First-principles data

Hg₂SSe in #31
functional: DFT (PBEsol)
total-energy difference E − E(ordered Pmc21): 1.340 meV per atom

Be₂MnCo in #225
functional: r2SCAN+rVV10
near-Fermi-level density of states (DOS, window half-width ≈ 0.2 eV): 0.374 states/eV per atom
average electron speed at the Fermi level: 4.710 10⁵ m/s
near-EF spin polarization: -38.48 %
largest atomic spin magnetic moment: 3.080 μ_B

Hf₅C₂N₃ in #12
functional: DFT (PBE)
lattice constant a: 10.75 Å
lattice parameter b: 3.242 Å
lattice constant c: 7.939 Å
ρ: 13.23 g cm⁻³
mean nearest-neighbour (NN) spacing: 2.277 Å
angle between the a and c axes of the conventional cell: 119.6 °

InGaAsSb in #25
functional: DFT (PBE)
shear modulus (VRH average): 26.09 GPa
modulus of elasticity (Hill average): 65.79 GPa

zinc-blende InSb in F-43m
functional: PW91
shear modulus (VRH average): 19.95 GPa
modulus of elasticity (Hill average): 51.00 GPa
single-crystal elastic constant C11: 56.00 GPa
single-crystal elastic constant C12: 29.38 GPa
single-crystal elastic constant C44: 26.17 GPa
νH: 0.278
experiment: shear modulus 22.1 GPa (isotropic average of measured elastic constants), Young's modulus 61.9 GPa (zincblende, isotropic polycrystal average), C11 67.2 GPa (ZnS type, single crystal, adiabatic), C12 36.45 GPa (300 K, ultrasound), C44 31 GPa, Poisson's ratio 0.298 (isotropic average of measured elastic constants)

NbWTi₂O₈ in #6, (001) in-plane biaxial strain of -1.5%
functional: r2SCAN meta-GGA
lattice constant a: 4.692 Å
lattice parameter b: 2.856 Å
lattice constant c: 9.692 Å
ρ: 6.399 g cm⁻³
mean nearest-neighbour (NN) spacing: 1.944 Å
shortest W nearest-neighbour distance: 1.925 Å

Ge2Y2Te5 in P-3m1, +1.5% biaxial strain in the (0001) plane, other dimensions held
functional: HSE06@PBE
computed smallest direct gap: 1.341 eV

CoNiGeSi in #6
functional: DFT (PBE)
formation energy per atom: -0.36 eV atom⁻¹

Pb₂WTeO₈ in #82
functional: r2SCAN meta-GGA
computed Eg: 2.94 eV

Hg₂Mn₃O₈ in #12
functional: WC
largest atomic spin magnetic moment: 2.735 μ_B

GaScN₂ in #156
functional: DFT (PBE)
ρ: 4.482 g cm⁻³
mean nearest-neighbour (NN) spacing: 2.013 Å
lattice constant a: 3.376 Å
lattice constant c: 16.06 Å
mean bond length between the Sc site and its 4 nearest neighbours: 2.080 Å

NiGe in #194
functional: r2SCAN meta-GGA
formation energy per atom: -0.24 eV atom⁻¹

Ge₂Sn₃SiN₈ in #6, (100) in-plane biaxial strain of +0.75%
functional: DFT (PBE)
elastic strain energy: 1.129 meV per atom
average in-plane stress (σxx + σyy)/2 (tensile > 0): 1.791 GPa

MgZn₂O₃ in #8, +1.6% [100] uniaxial strain
functional: DFT (PBE)
computed smallest direct gap: 1.481 eV
experiment: MgZn2O3 (alloy, P63mc): band gap 3.99 eV (film, optical transmission)

TaNbVN₃ in #187, P-6m2 atomic arrangement with 0% mixed pairs
functional: PET-MAD-S 1.6 (machine-learned potential)
total-energy difference E − E(ordered P3m1): 11.28 meV per atom

Au₁₀InBi in #5
functional: DFT (PBEsol)
shortest In nearest-neighbour distance: 2.881 Å
first-shell In bond distance (max.): 2.966 Å